Calculated properties

Crystal  Symmetry  Case  Theory  Remark  Result  lab value
TaWMo  No. 107  (110) surface plane, 11.2 Å film  DFT-PBEsol  -  mean distance to the nearest neighbour 2.682 Å; distance between the film's outermost nuclei 8.972 Å; shortest distance between two atoms 2.621 Å  -
Ta3SnS6  No. 193  -  DFT-PBEsol  -  lattice constant a 5.729 Å; lattice constant c 14.49 Å  -
Ga3PAs2  No. 119  (100) surface plane, 5.9 Å film  r²SCAN+D3(BJ)  -  ionization potential 5.3 eV  -
TaNbW6Si6Ge2  No. 42  -  PET-MAD-S 1.6 (machine-learned potential)  -  formation energy 0.1 eV per atom  -
BiSbSe2I2  No. 26  -  PBE+D3(BJ)  -  volume 31 Å³ per atom  -
ZrO2  -  (100) film, about 9 Å thick, with Hf for the outermost Zr  LAK  -  electron affinity 1.9 eV  -
GaAlNP  No. 156  (11-20) surface plane, 5.3 Å film  DFT-PBE  -  computed smallest direct gap 1.272 eV  -
Sb2AsClBr2  No. 31  2D sheet, 1 layer  HSE06@PBE  doubtful: the cell's symmetry or starting geometry may have kept it from a lower structure  computed band gap 0.7 eV  -
KSbO3  No. 148  (11-20) surface plane, 8.2 Å film  PBE+D3(BJ)  -  ionization potential 6.0 eV  -
2H-SiC  -  (10-10) surface plane, 8.0 Å film, hydrogen-capped  DFT-PBEsol  -  computed band gap 2.8 eV  bulk SiC (2H, P63mc): band gap 3.2 eV
In3P2Sb  No. 119  neutral antimony vacancy defect (VSb), 30-atom cell, from the pure elements  DFT (LDA)  doubtful: it includes the strain energy of another functional's geometry  formation energy 1.8 eV  -
In5GaAl4P10  No. 6  -  TPSS  doubtful: it includes the strain energy of another functional's geometry  formation energy -0.4 eV per atom  -
K3SO2  No. 143  -  PBE+D2  doubtful: it includes the strain energy of another functional's geometry  energy of mixing from KS and KO in the P-62m structure -29.35 meV/atom  -
rocksalt VC  No. 225  (001) surface plane, 4.1 Å film  DFT (r2SCAN)  -  density of states within about 0.2 eV of the Fermi level 0.483 states/eV per atom  -
Zn2SnGeO6  No. 146  neutral germanium vacancy defect (VGe), 40-atom cell, from the pure elements  PET-OMat-S+D3(BJ) (machine-learned potential)  -  formation energy 10.0 eV  -
fcc Co  -  (110) surface plane, 12.4 Å film  DFT-PBE  -  mean distance to the nearest neighbour 2.419 Å; distance between the film's outermost nuclei 10.94 Å; shortest distance between two atoms 2.363 Å  -
ordered In0.5Ga0.5S  No. 160  2D sheet, 4 layers  HSE06@PBE  -  computed smallest direct gap 1.571 eV  -
epsilon-HfH2  -  neutral hafnium vacancy defect (VHf), 48-atom cell  DFT-PBEsol  -  density of states within about 0.4 eV of the Fermi level 0.201 states/eV per atom  -
SnPtS2Se2  No. 12  2D sheet, 2 layers  PBE+D3(BJ)  -  electron affinity 4.8 eV  -
Co2NiCu2  P3m1  Li substituting for Cu (site 4 of 4), 8.33% Li  DFT-PBEsol  -  largest spin moment on one atom 1.612 μB  -
Zr2Ga  No. 140  silicon on the gallium site (SiGa), 1 in 8  DFT-PBEsol  -  density of states within about 0.4 eV of the Fermi level 0.921 states/eV per atom  -
ordered W0.5Mo0.5S2  No. 187  under -3% of biaxial strain in the (0001) plane  PBE0  -  computed widest gap near the Fermi level 2.250 eV; computed gap between filled and empty levels 2.250 eV  unstrained W0.5Mo0.5S2 (alloy, P63/mmc): band gap 1.4 eV (photoluminescence at ambient conditions)
ordered Sc0.5Ga0.5N  No. 31  (100) surface plane, 5.0 Å film  DFT-PBEsol  -  computed band gap 1.8 eV  -
Ga3SbAs2  P3m1  (11-20) surface, 6.3 Å film  PET-MAD-S 1.6 (machine-learned potential)  -  surface energy 0.6 J/m²  -
Re3Se4Cl  No. 2  2D sheet, 1 layer  r²SCAN+rVV10  doubtful: it includes the strain energy of another functional's geometry  cleavage energy 0.4 J/m²  -
shcherbinaite (V2O5)  -  (010) surface plane, 5.8 Å film  hybrid DFT (HSE06)  -  computed band gap 2.8 eV  bulk V2O5 (Pmmn): band gap 2.24 eV (single crystal)
ThSb2  No. 67  under +1.5% of biaxial strain in the (110) plane  DFT (r2SCAN)  doubtful  density of states within about 0.4 eV of the Fermi level 0.403 states/eV per atom  -
ordered Sc0.5Al0.5N  No. 123  (110) surface plane, 4.3 Å film  SCAN  doubtful: it includes the strain energy of another functional's geometry  surface energy 1.2 J/m²  -
ScZnInO4  No. 160  gold on the zinc site (AuZn), 1 in 4  DFT-PBEsol  -  lattice constant a 3.413 Å; lattice constant c 26.38 Å; mean distance from the doped site to its 4 nearest neighbours 2.215 Å; change in volume per atom 2.015 %  -
Pb3Cd2Se5  No. 12  -  HSEsol  -  computed smallest direct gap 1.596 eV  -
SnBiSbS4  -  2D sheet  DFT-PBEsol  doubtful  ionization potential 5.9 eV  -
Cd2PCl  No. 160  (11-20) surface plane, 6.5 Å film  DFT-PBEsol  -  electron affinity 4.0 eV  -